r2SCAN gives YTl2BiSeS3 [Pm] a calculated bandgap of 1.05 eV.
HSEsol predicts that tetragonal CoCuSn<sub>4</sub> [P4/mmm] has a calculated bandgap of 0.00 eV.
HSE12 predicts that cubic SrGeF<sub>6</sub> [Fm-3m] has a calculated bandgap of 9.32 eV.
r2SCAN predicts that tetragonal CdGa<sub>2</sub>SnAs<sub>4</sub> [I-42m] has a calculated bandgap of 0.22 eV.
WC predicts that orthorhombic ordered In<sub>0.25</sub>Al<sub>0.75</sub>P<sub>0.5</sub>As<sub>0.5</sub> [Amm2] (+3.6% uniaxial strain along [100]) has a calculated bandgap of 1.20 eV.
optB86b-vdW gives hexagonal MoN [P6<sub>3</sub>/mmc] a calculated bandgap of 0.00 eV. When MoN (hexagonal, ordered, P63mc) is measured, the band gap is 0 eV (a metal, no gap).
SCAN gives orthorhombic CoNiGeSi [Pmn2<sub>1</sub>] (on the lattice of IrNiGeSi) a calculated bandgap of 0.00 eV.
r2SCAN gives trigonal GeSi<sub>2</sub> [P-3m1] (-1.5% biaxial strain in the (0001) plane) a calculated bandgap of 0.61 eV.
r2SCAN gives monoclinic K<sub>2</sub>SiF<sub>2</sub>Cl<sub>4</sub> [C2/m] a calculated bandgap of 5.10 eV.
r2SCAN gives tetragonal Cu<sub>4</sub>TiTe<sub>4</sub> [I-42m] (at 8 GPa) a calculated bandgap of 0.93 eV.
HISS gives rhombohedral ordered PbSe<sub>0.5</sub>Te<sub>0.5</sub> [R3m] a calculated bandgap of 1.19 eV. Experiment gives PbSe0.5Te0.5 (alloy, Fm-3m) a band gap of 0.3 eV (300 K, optical gap).
LDA gives CdI2-type HfS<sub>2</sub> a calculated bandgap of 0.95 eV. As measured, it has a band gap of 1.9 eV.